DFT results

Pb4B6O13 (I-43m) by HSE06 -> net magnetization 0.00 μB/atom
KSbTe (P21/m) by r²SCAN+rVV10 -> theoretical density 4.22 g/cm^3, E_compound − E_competing phases 72 meV per atom, cohesion energy 2.71 eV per atom
Rb2CaF4 (I4/mmm) by HSE06 -> computed minimum direct band gap 8.08 eV
Y2C2Sb (C2/m) by r²SCAN+rVV10 -> net magnetization 0.00 μB/atom
SrThSbS (P4/nmm) by r²SCAN+rVV10 -> theoretical density 6.56 g/cm^3, E_compound − E_competing phases 64 meV per atom, cohesion energy 5.27 eV per atom, DOS at the Fermi level 0.31 per eV per atom
CsSc3Sb2Te2 (R-3m) by r²SCAN+rVV10 -> B0 48 GPa
NaNi2O4 (P21/m) by r²SCAN+U -> B0 90 GPa
zinc-blende GaAs (F-43m) by r²SCANh -> computed minimum direct band gap 1.49 eV, theoretical density 5.31 g/cm^3, E_compound − E_competing phases -482 meV per atom; vs measured: band gap = 1.43 eV (sphalerite, at Γ), density = 5.31 g/cm³ (zincblende, 300 K)
La2MgNiO6 (C2/m) by r²SCAN+U -> heat of formation -2.83 eV per atom
ZnFeCr4O8 (F-43m), (110) surface by r2SCAN -> surface formation energy 1.62 J/m^2
α-CoSO4 by r²SCAN+U, at 300 K with vibrations -> mean atomic volume at T = 300 K including lattice vibrations from r2SCAN with a Hubbard U correction 11.31 Å^3/atom; vs measured: CoSO4 (Pnma): volume = 11.45 Å³/atom (diffraction)
ordered Mg0.75Hg0.25S (P-43m) by r2SCAN -> net magnetization 0.00 μB/atom